* ordered MoSSe₀.₅Te₀.₅ (space group P3m1), (0001) biaxial strain, ε = -3%: r²SCAN+rVV10 computed Eg^dir 1.345 eV
* ordered AlTa₀.₅Nb₀.₅O₄ (space group P2): LDA computed VBM–CBM gap 3.25 eV
* TaMnNiRh (space group I-4m2), +1.5% uniaxial strain along [001], other dimensions held: PET-OMat-S (machine-learned potential) energy difference ΔE with respect to the unstrained lattice 2.636 meV/atom, uniaxial stress (+ tensile, − compressive) 4.003 GPa
* Al7P2Bi3Sb2 (space group Cm): LDA (remark: doubtful: the gap is so narrow that the bands may be crossed or inverted) computed Eg^dir 0.146 eV
* CrFeIr₂ (space group Pmmm): TM (remark: doubtful) near-Fermi-level density of states (DOS, window half-width ≈ 0.2 eV) 0.870 states/eV per atom, average Fermi velocity 3.590 10⁵ m/s, spin polarization ratio near the Fermi energy -5.62 %, max. atomic spin moment ms 2.567 Bohr magnetons
* C₁₀H₂₄N₂NiO₆ (space group C2): vdW-DF-cx computed VBM–CBM gap 1.49 eV
* ordered Rb₀.₂₅Li₀.₇₅TaO₃ (space group Im3̄): r2SCAN conduction-band effective mass 0.53 mₑ
* SrMoW₅S₈ (space group P1), external pressure of 15 GPa: revTPSS near-Fermi-level density of states (DOS, window half-width ≈ 0.4 eV) 0.428 states/eV per atom
* Ta₄W₅ (space group I4/mmm): PBEsol (remark: without LO-TO splitting) ω_max(Γ) 201 cm^-1
* Sr₃TiFe₂O₉ (space group P4/mmm), ε_[110] = -1.6%, uniaxial: r2SCAN atomic volume 11.4 Å^3/atom
* CaTeO₄ (space group I4₁/a): r2SCAN Hill shear modulus 41.41 GPa, aggregate Young's modulus Y (VRH) 107.2 GPa, elastic constant C11 164.9 GPa, elastic constant C12 74.41 GPa, elastic constant C13 45.02 GPa
* EuPd₃B (space group Pm3̄m): TASK computed VBM–CBM gap 0.00 eV
* Th₂CrSnN₂As₂ (space group P4̄m2): PBEsol power reflection coefficient at 589 nm 42.60 %, 589 nm refractive index 3.916, k at 589 nm 1.767, 193 nm refractive index 1.329, k at 193 nm 2.317
* Bi₂WO₆ (space group C2/m), (100) biaxial strain, ε = -3%: r2SCAN (remark: doubtful) energy difference ΔE with respect to the unstrained lattice 22.59 meV/atom
* BaTiO3 (space group Pm-3m), at 12 GPa: PBEsol atomic volume 11.8 Å^3/atom; vs experiment: BaTiO3 (Pm-3m) at ambient pressure: volume 13.14 Å³/atom (298 K, diffraction)
* CCl₂F₂ (space group Fdd2), external pressure of 4 GPa: HSE06+D3 computed Eg^dir 7.482 eV